Simulation summary

At the PBEsol, Reuss's bound at 300 K level, Ga₃Si₅P₂ (I-4m2) shows a B_R (300 K, PBEsol) of 81.4 GPa. According to PBEsol, Reuss's bound at 300 K, NbMo3 (Fm-3m) has a B_R (300 K, PBEsol) of 251 GPa. At the PBEsol, Reuss's bound at 300 K level, Th₂CN (I4₁/amd) shows a B_R (300 K, PBEsol) of 159.8 GPa. At the PBEsol, Reuss's bound at 300 K level, Sm₂ThAlC (P4/mmm) shows a B_R (300 K, PBEsol) of 80 GPa. According to PBEsol, Reuss's bound at 300 K, LiPrBr₂ (P6₃/mmc) has a B_R (300 K, PBEsol) of 36 GPa. At the PBEsol, Reuss's bound at 300 K level, ThSbTe (P4/nmm) shows a B_R (300 K, PBEsol) of 75.2 GPa. At the PBEsol, Reuss's bound at 300 K level, NaHgBi (F-43m) shows a B_R (300 K, PBEsol) of 33 GPa. At the PBEsol, Reuss's bound at 300 K level, Mo4Ni3Al5B4 (Pmmm) shows a B_R (300 K, PBEsol) of 201.7 GPa. According to PBEsol, Reuss's bound at 300 K, SmPdP (P6₃/mmc) has a B_R (300 K, PBEsol) of 115 GPa. According to PBEsol, Reuss's bound at 300 K, skutterudite LaOs₄As₁₂ has a B_R (300 K, PBEsol) of 140.7 GPa. At the PBEsol, Reuss's bound at 300 K level, Hf3SiN (Cmcm) shows a B_R (300 K, PBEsol) of 181 GPa. According to PBEsol, Reuss's bound at 300 K, Tb₂NiAsP (P6₃/mmc) has a B_R (300 K, PBEsol) of 108 GPa. At the PBEsol, Reuss's bound at 300 K level, ScCoC₂ (Amm2) shows a B_R (300 K, PBEsol) of 169.2 GPa. According to PBEsol, Reuss's bound at 300 K, B3 BeSe has a B_R (300 K, PBEsol) of 76.5 GPa. In experiments on it, the bulk modulus is 92.2 GPa (zinc blende (B3), powder, 300 K). According to PBEsol, Reuss's bound at 300 K, La₇Lu (P-6m2) has a B_R (300 K, PBEsol) of 28.2 GPa. At the PBEsol, Reuss's bound at 300 K level, TbScW₂C₃ (Cm) shows a B_R (300 K, PBEsol) of 170 GPa. According to PBEsol, Reuss's bound at 300 K, AuCu3-type YTl₃ (Pm-3m) has a B_R (300 K, PBEsol) of 52.2 GPa. At the PBEsol, Reuss's bound at 300 K level, AlP (P4₂/mnm) shows a B_R (300 K, PBEsol) of 77 GPa. Measurements on AlP (F-43m) find a bulk modulus of 95 GPa. At the PBEsol, Reuss's bound at 300 K level, ErSi (Cmcm) shows a B_R (300 K, PBEsol) of 98 GPa. According to PBEsol, Reuss's bound at 300 K, Zr₅Si₃C (P6₃/mcm) has a B_R (300 K, PBEsol) of 145.8 GPa. According to PBEsol, Reuss's bound at 300 K, BeB2 (Cmcm) has a B_R (300 K, PBEsol) of 160 GPa. When BeB2 (P6/mmm) is measured, the bulk modulus is 163 GPa (ceramic, contains a small amount of Be2B, sample density 2.25 g/cm3). At the PBEsol, Reuss's bound at 300 K level, NaTmTl₂ (Fm-3m) shows a B_R (300 K, PBEsol) of 41 GPa. At the PBEsol, Reuss's bound at 300 K level, LaBC₅ (Amm2) shows a B_R (300 K, PBEsol) of 135.9 GPa. According to PBEsol, Reuss's bound at 300 K, TbRu₂CP (Cmcm) has a B_R (300 K, PBEsol) of 204 GPa.